Simulation summary

With GGA-PBEsol, we obtain for PtPdGeSi [Pmn2_1] a ρ of 10.88 g/cm³ and an avg. NN distance rNN of 2.464 Å.
Calculations on CuAu-ordered InGaP2 [P-4m2] with GGA-PBE yield a hole effective mass (harmonic mean over directions) of 0.146 m0.
With GGA-PBE, we obtain for TaNi3 [Pmmn] a mean atomic volume of 12 Å3/atom. Measurements on it find a volume of 12.34 Å³/atom (diffraction).
With GGA-PBE, we obtain for CoNi2Si6 [I4/mmm] (+2% axial strain along [100] at fixed cross-section) a theoretical VBM–CBM gap of 0.0 eV.
With HSE06@PBE, we obtain for Na2LiClBr2 [P3m1] ((0001) biaxial strain, ε = -3%) a theoretical minimum direct band gap of 5.348 eV.
With r²SCAN, we obtain for SiSn [Cm] (-0.75% [010] uniaxial strain) a N(E) within ~0.2 eV of EF of 0.032 states/eV per atom, an E_strained − E_unstrained of 0.517 meV/atom and an applied uniaxial stress (σ > 0 for tension) of -0.809 GPa.
Calculations on TaNbC2 [P-6] (-1.5% biaxial strain in the (0001) plane) with DFT-LDA yield a relative change in the (0001) interplanar spacing of 1.177 %.
Calculations on PbMg2SSe2 [P-3m1] with DFT-LDA yield a hole effective mass (harmonic mean over directions) of 0.330 m0.
With SevenNet-0 (machine-learned potential), we obtain for Cd2ZnS2Se [P3m1] (+2.4% uniaxial strain along [11-20]) an E_strained − E_unstrained of 2.037 meV/atom and an applied uniaxial stress (σ > 0 for tension) of 1.081 GPa.
With GGA-PBE, we obtain for Hf3Ti2N5 [R-3m] a mean atomic volume of 11 Å3/atom.
With rev-vdW-DF2, we obtain for hexagonal Ge2Sb2Te5 [P-3m1] (-3% biaxial strain in the (0001) plane) a relative change in the (0001) interplanar spacing of 2.925 %.
With GGA-PBEsol, we obtain for In3AlSb4 [Cm] (+3% biaxial strain in the (010) plane) a mean atomic volume of 35 Å3/atom.
With optB88-vdW, we obtain for WMoTe4 [P-6m2] a bulk elastic modulus of 37 GPa.
Calculations on Pd2TeSe3 [Pc] (-1.5% biaxial strain in the (001) plane) with r2SCAN+rVV10 yield a N(E) within ~0.4 eV of EF of 0.546 states/eV per atom.
Calculations on CrO3 [Ama2] ((001) biaxial strain, ε = -1.2%) with PBE+D3(BJ) yield an a-axis lattice constant of 5.680 Å, a lattice parameter b of 8.377 Å, a lattice constant c of 4.824 Å, a ρ of 2.893 g/cm³, an avg. NN distance rNN of 1.625 Å and a distance from oxygen to the closest atom in its first coordination shell of 1.581 Å. When CrO3 (Ama2) is measured, a = 5.743, b = 8.557, c = 4.789 Å (diffraction, on the paper's own axes). When unstrained CrO3 (Ama2) is measured, the density is 2.82 g/cm³ (single crystal, X-ray density, X-ray diffraction).
With GGA-PBEsol, we obtain for K2AgF3 [P-3m1] a ρ of 3.945 g/cm³, an avg. NN distance rNN of 2.551 Å, an a-axis lattice constant of 3.685 Å, a lattice constant c of 8.701 Å and a mean K-site bond distance (CN = 6) of 2.624 Å.
Calculations on half-Heusler TaFeSb [F-43m] with GGA-PBEsol yield a bulk elastic modulus of 193 GPa.
With SCAN, we obtain for Cd2SeTe [P-4m2] (remark: doubtful: it includes the strain energy of another functional's geometry) a ΔHf of -0.6 eV atom⁻¹.
Calculations on orthorhombic Mo2C with GGA-PBEsol yield a mean atomic volume of 12 Å3/atom.
With SCC-DFTB (tight binding), we obtain for open-framework Si (Si24) (-2.4% [010] uniaxial strain) a mean atomic volume of 22 Å3/atom. As measured, unstrained Si (Fd-3m) has a volume of 20.02 Å³/atom (300 K, diffraction).
Calculations on LiC [Immm] with GGA-PBEsol yield a hole effective mass (harmonic mean over directions) of 1.808 m0.
Calculations on RuCu2 [Fm-3m] with GGA-PBE (remark: without LO-TO splitting) yield a maximum zone-center phonon frequency (no LO-TO splitting) of 214 1/cm.
Calculations on SrHg [Pm-3m] with GGA-PBEsol yield a N(E) within ~0.2 eV of EF of 0.639 states/eV per atom, a mean Fermi velocity ⟨vF⟩ of 6.293 10⁵ m/s, a ħω_p (directional average) of 5.167 eV and a direction-averaged resistivity scaling figure of merit (ρ0λ) of 14.55 10⁻¹⁶ Ω m².
With GGA-PBEsol, we obtain for Mn3AgN [P-4m2] ((001) biaxial strain, ε = -2%) (remark: doubtful) an E_strained − E_unstrained of 9.298 meV/atom.
Calculations on simple cubic Bi with r²SCAN yield a mean atomic volume of 35 Å3/atom. Experimentally, Bi (R-3m) has a volume of 34.99 Å³/atom (4 K, diffraction).
With GGA-PBEsol, we obtain for defect chalcopyrite ZnIn2Se4 a ΔHf of -0.6 eV atom⁻¹.
Calculations on Ta3V3GaGe [R3] ((10-10) biaxial strain, ε = +1.5%) with PET-MAD-S 1.6 (machine-learned potential) yield a mean atomic volume of 16 Å3/atom.
With RPBE, we obtain for a 2D sheet of GeSb2S4 (biaxially strained in plane by -0.5%) a theoretical VBM–CBM gap of 0.2 eV.
Calculations on Nb5Si3 [P6_3/mcm] with DFT-LDA (remark: doubtful: the average over energy may be far from the value at the Fermi level itself, and can even change the other way) yield a N(E) within ~0.4 eV of EF of 0.692 states/eV per atom.
With PET-MAD-S 1.6 (machine-learned potential), we obtain for alpha-Ta2C [P-3m1] ((0001) biaxial strain, ε = -1.2%) (remark: without LO-TO splitting) a maximum zone-center phonon frequency (no LO-TO splitting) of 614 1/cm.
With WC, we obtain for HfNbO4 [P-4m2] a N(E) within ~0.2 eV of EF of 0.651 states/eV per atom.
Calculations on Cr2S3 [R-3] (on the lattice of Cr2Se3) with r²SCAN yield a magnetization M of 1.2 Bohr magnetons per atom.